r2SCAN meta-GGA gives Ag6CaF12 (space group #2) a heat of formation of -1.72 eV/atom.
revTPSS predicts that LaRu4Sb12 (space group Im-3) has a heat of formation of -0.38 eV/atom.
MS2 predicts that SnIrZr (space group #190) has a heat of formation of -0.83 eV/atom.
r2SCAN0 gives PdErSb (space group #216) a heat of formation of -1.45 eV/atom.
Experimentally, ErCl3 (C2/m) has a formation enthalpy of -998.7 kJ/mol (298 K). r2SCAN0 predicts that ErCl3 (space group C2/m) has a heat of formation of -2.69 eV/atom.
r2SCAN meta-GGA gives Sc3YEr2Tb6 (space group #12) a heat of formation of 0.08 eV/atom.
r2SCAN+U+rVV10 predicts that Mn(SO4)2 (space group P-1) has a heat of formation of -1.47 eV/atom.
Measurements on Pt2V (Immm) find a formation enthalpy of -111.6 kJ/mol (direct synthesis calorimetry at 1473 K). r2SCAN0 predicts that MoPt2-type Pt2V has a heat of formation of -0.84 eV/atom.
r2SCAN meta-GGA predicts that Ta6InCl18 (space group #148) has a heat of formation of -1.52 eV/atom.
r2SCAN+U+rVV10 gives CoCO5 (space group #1) a heat of formation of -0.95 eV/atom.
r2SCAN meta-GGA predicts that Rh3FeSc4 (space group #139) has a heat of formation of -0.77 eV/atom.
Experiment gives ZnSb (Pbca) a formation enthalpy of -15 kJ/mol (298 K, thermochemical tables). optB86b-vdW predicts that orthorhombic zinc monoantimonide has a heat of formation of -0.01 eV/atom.
r2SCAN+D3 predicts that Mo3Ni2O8 (space group #186) (remark: D3 may have made this false) has a heat of formation of -1.82 eV/atom.
r2SCAN+rVV10 predicts that Rb4UPu3S8 (space group R-3m) has a heat of formation of -1.92 eV/atom.
r2SCAN meta-GGA gives Ca8AgZn2 (space group C2/m) a heat of formation of -0.12 eV/atom.
r2SCAN meta-GGA gives Ga3CoSm8 (space group #186) a heat of formation of -0.41 eV/atom.
r2SCAN meta-GGA predicts that Ta2Ru3Sn (space group Pmmm) has a heat of formation of -0.30 eV/atom.
r2SCAN+rVV10 gives Cs6AlS4 (space group P63mc) a heat of formation of -1.34 eV/atom.
r2SCAN meta-GGA gives Sc4CN (space group #12) a heat of formation of -1.02 eV/atom.
r2SCAN meta-GGA predicts that La4Ag2C (space group C2/m) has a heat of formation of -0.24 eV/atom.
r2SCAN meta-GGA predicts that InCo2Sm6 (space group #71) has a heat of formation of -0.18 eV/atom.
r2SCAN meta-GGA predicts that AgTeSeO6 (space group #15) has a heat of formation of -0.58 eV/atom.
r2SCAN meta-GGA gives La4SbN2 (space group Cmcm) a heat of formation of -1.27 eV/atom.
r2SCAN meta-GGA gives Ga2Co5Sm2 (space group #166) a heat of formation of -0.21 eV/atom.
r2SCAN+rVV10 gives Sr2Ba3As3 (space group #193) a heat of formation of -1.27 eV/atom.
r2SCAN+U predicts that a randomly mixed alloy of BaCoxMg1−xF4 (x = 0.75) (space group #9) has a heat of formation of -3.48 eV/atom.
r2SCAN+rVV10 predicts that SnPuBr5 (space group #2) has a heat of formation of -1.42 eV/atom.
revTPSS gives half-Heusler CoHfSb (space group #216) a heat of formation of -0.72 eV/atom.
r2SCAN+rVV10 gives BiSbPo3 (space group #160) a heat of formation of -0.10 eV/atom.
When CuFeO2 (R-3m) is measured, the formation enthalpy is -122.5 kcal/mol (298 K). HSEsol predicts that delafossite cuprous ferrite has a heat of formation of -1.30 eV/atom.
In the lab, Ti4O7 (P-1) shows a formation enthalpy of -3389.6 kJ/mol (298 K). r2SCAN0 predicts that Magnéli phase tetratitanium heptoxide has a heat of formation of -3.37 eV/atom.
r2SCAN meta-GGA gives Ba5Ge2Sb (space group I4/mcm) a heat of formation of -0.86 eV/atom.